compound	symmetry	case	method	remark	result	experimental value
Mo3ReS5Se3	P3m1	+2.4% uniaxial strain parallel to [11-20]	r²SCAN+D3(BJ)	-	mean ε_trans -0.526 %	-
TiWO5	Pm	on the lattice of SnWO5	PBEsol	-	average nearest-neighbor distance ⟨dNN⟩ 1.859 angstrom; average distance from the Ti site to its 5 nearest neighbors 1.998 angstrom	-
Cu3AgCl4	P-43m	-	PET-OMAD-S+D3(BJ) (machine-learned potential)	without LO-TO splitting	top zone-centre optical mode 259 cm⁻¹	-
SnGeSeS3	P1	-1.5% uniaxial strain along [001]	PBEsol	-	conduction-band effective mass 0.29 m_0	-
CsPbClI2	P4/mmm	-	LDA	doubtful: it includes the strain energy of another functional's geometry	E_form -1.5 eV atom⁻¹	-
LaTi2BiO6	R32	-	MACE-MPA-0 (machine-learned potential)	-	E_form -2.8 eV atom⁻¹	-
InVSi2S2	P4mm	-	SevenNet-l3i5 (machine-learned potential)	doubtful: it relaxed to a cell whose proportions differ from the given one's by over 8%	E_form -0.2 eV atom⁻¹	-
HfZrN2	P-6m2	-	revPBE	doubtful	mean magnitude of the group velocity on the Fermi surface 4.599 10⁵ m/s	-
SnSiO4	C2	at 2 GPa	PBEsol	-	conduction-band effective mass 0.57 m_0	-
CaCoNiP2	I-4m2	-	optB86b-vdW	-	magnetic moment per atom 0.1 μ_B/atom	-
PbMg3Se2Te2	Pm	-	PBE	-	E_form -0.8 eV atom⁻¹	-
TiPdGe	P-62m	-1.5% biaxial strain in (0001), no Poisson relaxation	PBE	-	mean density of states in a window of roughly ±0.2 eV centred on EF 0.507 states/eV per atom; strain energy per atom 7.859 meV atom⁻¹; mean in-plane stress σ∥ (positive = tensile) -5.437 GPa	-
InAl2P3	Pmm2	(010)-plane biaxial strain: -3.6%	GW (G0W0@PBEsol)	-	computed bandgap 1.6 eV	-
1T-HfSe2	P-3m1	-	PBE+D3(BJ)	-	lowest zone-center optical phonon frequency (negative if imaginary) 94.57 cm⁻¹	-
Ba2PbSnO6	Fm-3m	in the Ba2TiSnO6 lattice	PBE	doubtful	computed bandgap 0.2 eV	-
MgC12	-	sheet, on the lattice of CdC12	rev-vdW-DF2	doubtful	E_vac − EF 4.3 eV	-
cubic double perovskite Rb2AgSbBr6	-	in the K2AgSbBr6 lattice	PBEsol	-	conduction-band effective mass 0.26 m_0	-
elemental bismuth	P4/nmm	-	MACE-MPA-0 (machine-learned potential)	-	V/N 35 Å³/atom	Bi (R-3m): volume 35.38 Å³/atom (diffraction)
Hf3ZrO8	P-4m2	at 6 GPa	PBEsol	-	V/N 11 Å³/atom	-
La8N4S3Se3	Pm	-1.5% biaxial strain in the (001) plane	PBEsol	-	harmonic mean of the directional hole effective masses 1.004 m_0; strain energy per atom 3.640 meV atom⁻¹; mean in-plane stress σ∥ (positive = tensile) -1.551 GPa	-
MgFePd	Imma	-	PET-OMat-S (machine-learned potential)	-	bulk modulus B 102 GPa	-
Rb2NiTe2	Immm	-1% uniaxial strain parallel to [010]	AM05	-	strain energy per atom 0.267 meV atom⁻¹; tension-positive uniaxial stress -0.267 GPa	-
TaNb2C3	P-3m1	(0001)-plane biaxial strain: +1.6%	PBE	-	V/N 11 Å³/atom	-
Ga4TeSe2S	P3m1	-	PBE+D3(BJ)	-	lattice parameter a 3.818 angstrom; cell length c 16.01 angstrom; volumetric mass density 4.902 g/cc; average nearest-neighbor distance ⟨dNN⟩ 2.473 angstrom	-
K2CaC2O6	R-3m	-	r2SCAN	-	computed Eg^dir 5.090 eV	-
AlBN2	P3m1	-2.4% biaxial strain in (0001), no Poisson relaxation	HSE06@PBE	-	computed Eg^dir 6.740 eV	-
TaWMoS6	P3m1	(0001)-plane biaxial strain: +0.75%	LDA	-	mean density of states in a window of roughly ±0.2 eV centred on EF 0.271 states/eV per atom	-
MgZnO2	Pm	(010)-plane biaxial strain: -1%	PBEsol	-	harmonic mean of the directional hole effective masses 0.930 m_0; strain energy per atom 1.345 meV atom⁻¹; mean in-plane stress σ∥ (positive = tensile) -1.623 GPa	-
BaCr2Si2O8	P-3m1	-	r2SCAN	-	magnetic moment per atom 0.0 μ_B/atom	-
KHg	P-1	+3% biaxial strain in the (001) plane, other dimensions held	MACE-MPA-0 (machine-learned potential)	-	strain energy per atom 3.906 meV atom⁻¹; mean in-plane stress σ∥ (positive = tensile) 0.480 GPa	-
moly disulfide	-	freestanding sheet	LAK	-	E_vac − E_CBM 4.5 eV	-
L12 trinickel aluminide	-	+0.8% uniaxial strain parallel to [001]	PBEsol	-	magnetic moment per atom 0.2 μ_B/atom	unstrained Ni3Al (L12, Pm-3m): saturation moment per atom 0.0575 μB